Computed values

Q: What does LAK give for CoAlNO (Pmc21) (remark: not the ground state)?
A: The theoretical bandgap is 1.33 eV.

Task: estimate the GGA-PBEsol result for Ba2Y2O5 (C2/m, No. 12) (in the unit cell of Ba2Sc2O5).
Answer: theoretical bandgap 3.47 eV

Q: What does v2-sregTM give for W3Au (Pm-3n, No. 223) (-0.8% [111] uniaxial strain)?
A: The theoretical bandgap is 0.00 eV.

Task: estimate the r2SCAN+SOC result for Pt2In3 (P-3m1, No. 164).
Answer: theoretical bandgap 0.00 eV

Q: What does DD-RSH-CAM give for RbCdInI4Br2 (C2, No. 5)?
A: The theoretical bandgap is 4.04 eV.

Q: What does r²SCAN give for Na2AlGaTe4 (Pc) (on the lattice of Cu2AlGaTe4)?
A: The theoretical bandgap is 1.39 eV.

Q: What does r²SCAN give for Bi3AlO6 (R3) (at 9 GPa)?
A: The theoretical bandgap is 2.26 eV.

Q: What does PBE0 give for Cu2BiScSe4 (Amm2, No. 38)?
A: The theoretical bandgap is 1.64 eV.

Q: What does HSE give for Sc2W2BC2 (P1, No. 1) ((001) biaxial strain, ε = -1.6%)?
A: The theoretical bandgap is 0.00 eV.

Task: estimate the vdW-DF2 result for CH8N4O4Te (P-1, No. 2).
Answer: theoretical bandgap 2.75 eV

Q: What does r²SCAN give for MgHgZn2S4 (I-42m, No. 121)?
A: The theoretical bandgap is 2.07 eV.

Task: estimate the MN15-L result for Ag2AlGaSSe3 (P1, No. 1).
Answer: theoretical bandgap 1.90 eV

Task: estimate the rev-vdW-DF2 result for Ge2S2SeTe (Cm, No. 8) (under 1 GPa pressure).
Answer: theoretical bandgap 0.00 eV

Q: What does GGA-PBEsol give for HfO2 (I41/amd, No. 141) (in the unit cell of AmO2)?
A: The theoretical bandgap is 3.81 eV.
Experiment gives unstrained HfO2 (monoclinic, P21/c) a band gap of 5.7 eV.

Task: estimate the sX-LDA result for Zn2InSb2 (P-3m1, No. 164).
Answer: theoretical bandgap 0.00 eV

Task: estimate the PBEsol+D3 result for SiH4 (C2/c, No. 15) (under 4 GPa pressure) (remark: doubtful: it relaxed to a cell whose proportions differ from the given one's by over 8%).
Answer: theoretical bandgap 3.51 eV

Task: estimate the HSE result for Mg5RhCu (P4/mmm) (on the lattice of Mg5RhAg).
Answer: theoretical bandgap 0.00 eV

Q: What does HSE06+D3 give for alpha-Bi2Te3 (under uniaxial strain of +2.4% in the [0001] direction, other dimensions fixed)?
A: The theoretical bandgap is 0.99 eV.
When unstrained Bi2Te3 (rhombohedral tetradymite, R-3m) is measured, the band gap is 0.15 eV (spectroscopy).

Task: estimate the LDA result for C8H18N2Te4 (C2/m) (at 0.5 GPa).
Answer: theoretical bandgap 0.54 eV

Task: estimate the rev-vdW-DF2 result for PdO2F2 (P-1, No. 2).
Answer: theoretical bandgap 0.91 eV

Q: What does GGA-PBEsol give for MnFeAl (I4mm, No. 107)?
A: The theoretical bandgap is 0.00 eV.

Task: estimate the TM result for Lu3O (P63/mcm, No. 193) (in the unit cell of Sc3O).
Answer: theoretical bandgap 0.00 eV

Q: What does rev-vdW-DF2 give for Sc2Bi2Sb2Te9 (Cm, No. 8) (under 2 GPa pressure)?
A: The theoretical bandgap is 0.37 eV.

Task: estimate the HSE result for Sr4Mg4Ga3Sn (Pm, No. 6).
Answer: theoretical bandgap 0.00 eV